DFT results

scheelite-type BaWO4 in I41/a, Hf substituting for W, 1 in 8 | rVV10 | computed largest Eg near the Fermi energy: 4.160 eV | computed HOMO-LUMO energy gap ΔEHL: 0.000 eV
tetradymite-type Sb₂SeTe₂, Sb-site Ca (CaSb), 1-in-14 replacement | HSE06+D3(BJ) | computed largest Eg near the Fermi energy: 0.312 eV | computed HOMO-LUMO energy gap ΔEHL: 0.000 eV [experimental value: undoped Sb2SeTe2 (R-3m): band gap 0.34 eV (296 K, optical transmission)]